With PBEsol, we obtain for wurtzite ZnS in P63mc (started as wurtzite) a mean atomic volume of 19.2 Å³/atom. Measurements on ZnS (P63mc) find a volume of 19.81 Å³/atom (diffraction). Calculations on W3MoSe6Te2 in P3m1 (+0.75% biaxial strain in the (0001) plane) with LDA yield a mh* (harmonic average over directions) of 0.790 m0. With GFN1-xTB (tight binding), we obtain for ordered Ge₀.₃Si₀.₇ in Imm2, no. 44 a computed band gap of 0.35 eV. In the lab, Ge0.3Si0.7 (alloy, amorphous) shows an optical gap of 1.55 eV (film, hydrogenated (a-Si1-xGex:H), glow discharge). With PBEsol, we obtain for BGdRh₃ in Pm3̄m, no. 221 (uniaxial [001] strain of -3.6%, laterally clamped) a mean nearest-neighbor separation of 2.213 angstrom, a shortest Rh–neighbor distance in the first coordination shell of 2.007 angstrom and a first-shell Rh bond distance (max.) of 2.081 angstrom. With PBEsol, we obtain for F₅Mn₃O in P1̄, no. 2 (+4.5% biaxial (001) strain at constant perpendicular cell length) (remark: not the ground state) a mean density of states in a window of roughly ±0.4 eV centred on EF of 0.178 states/eV per atom, a DOS spin polarization near EF of 99.99 %, a maximum local spin moment of 4.154 Bohr magnetons, a total energy per atom referenced to zero strain of 34.26 meV per atom and a half-trace of the in-plane stress tensor (compression negative) of 8.752 GPa. With PBE, we obtain for silver subfluoride (Ag2F) in P-3m1 a mean atomic volume of 15.5 Å³/atom. Experimentally, it has a volume of 14.56 Å³/atom (diffraction). Calculations on As4S3Te3 in P2/m with PBE+D3(BJ) yield a minimum optical phonon frequency ω_min at the Γ point (imaginary modes negative) of -115.5 cm^-1. Calculations on AsAuClIn in R3m, no. 160 with MACE-MPA-0 (machine-learned potential) yield a mean atomic volume of 29.8 Å³/atom. Calculations on half-Heusler PtSbY ((001) biaxial strain, ε = +2%) with PBEsol yield a mass per unit volume of 9.453 g cm⁻³, a mean nearest-neighbor separation of 2.851 angstrom, a shortest Sb–neighbor distance in the first coordination shell of 2.851 angstrom, a first-shell Sb bond distance (max.) of 2.851 angstrom and a perpendicular strain ε⊥ along the (001) normal of -1.585 %. Calculations on rutile WO2 in P42/mnm with PBEsol yield a mean density of states in a window of roughly ±0.2 eV centred on EF of 0.287 states/eV per atom. Calculations on BN in F-43m (-1% biaxial strain in the (001) plane) with PBE yield a static dielectric constant κ of 6.9. In the lab, unstrained BN (zincblende, F-43m) shows a static permittivity of 7.1. Calculations on CoNiTe2 in P-3m1 with PBE yield a lattice constant a of 3.972 angstrom, a unit-cell parameter c of 5.289 angstrom, a mass per unit volume of 8.566 g cm⁻³, a mean nearest-neighbor separation of 2.625 angstrom, a shortest Co–neighbor distance in the first coordination shell of 2.619 angstrom and a first-shell Co bond distance (max.) of 2.644 angstrom.